Calculated properties

compound  case  measured  theory  density of states within about 0.2 eV of the Fermi energy [states/eV per atom]  maximum local spin moment [μB]  largest absolute orbital contribution to an atom's magnetic moment [μB]
L12 Fe3Ga  uniaxial strain ε = +1% along [110]  unstrained Fe3Ga (Fm-3m): ordered moment = 1.7 μB (for Fe)  optB88-vdW+SOC  0.567  2.339  0.063